ilmenite cadmium metastannate [R-3, No. 148], substitutional vanadium impurity at the tin site, 1 in 8 by MS1 => net spin moment of the cell 0.999 μB, largest spin moment on one atom 0.977 μB
tetragonal LaTiSb<sub>2</sub> [P4/nmm, No. 129], neutral titanium on the lanthanum site, 32-atom cell, from the pure elements by N12 (remark: doubtful: it includes the strain energy of another functional's geometry) => formation energy 3.24 eV
orthorhombic HfSiC<sub>2</sub> [Pmc2<sub>1</sub>, No. 26], neutral silicon on the hafnium site, 32-atom cell, from the pure elements by SevenNet-0 (machine-learned potential) (remark: doubtful: it relaxed to a cell whose proportions differ from the given one's by over 8%) => formation energy 0.71 eV
monoclinic Zr<sub>6</sub>C<sub>3</sub>N<sub>2</sub> [C2/m, No. 12], neutral vacant nitrogen site, 33-atom cell, from the pure elements by DFT (PBEsol) => formation energy 3.89 eV
orthorhombic Cr<sub>3</sub>GeC [Cmcm, No. 63], substitutional indium impurity at the germanium site, 1 in 6 by DFT (PBEsol) => density of states within about 0.4 eV of the Fermi level 1.029 states/eV per atom, spin polarisation near the Fermi level 1.78 %, largest spin moment on one atom 0.743 μB
monoclinic Zn<sub>2</sub>SSe [Pm, No. 6] by HSE06 hybrid DFT => lattice constant a 6.809 Å, lattice constant b 3.932 Å, lattice constant c 12.87 Å
monoclinic AgAs<sub>2</sub> [P2<sub>1</sub>/c, No. 14], substitutional copper impurity at the silver site, 1 in 8 by HSE06 hybrid DFT => computed widest gap near the Fermi level 0.975 eV, computed gap between filled and empty levels 0.975 eV
tetragonal Ag<sub>6</sub>GeSO<sub>8</sub> [I4<sub>1</sub>/amd, No. 141] by DFT (PBEsol) => formation energy -0.75 eV/atom
tetragonal Ba<sub>2</sub>Ca<sub>2</sub>P<sub>2</sub>O [I4/mmm, No. 139] by optB88-vdW => formation energy -1.98 eV/atom
trigonal Ta<sub>7</sub>NbN<sub>4</sub> [P3m1, No. 156] by HSE06 hybrid DFT => density of states within about 0.4 eV of the Fermi level 0.335 states/eV per atom
Ga4AlAsSb4 [R3m] by PET-MAD-S 1.6 (machine-learned potential) => formation energy -0.26 eV/atom
orthorhombic diiron phosphide [Pnma, No. 62] by rMS-RPBEl => computed band gap 0.00 eV; vs expt.: Fe2P (P-62m): band gap = 0 eV (metallic, no gap)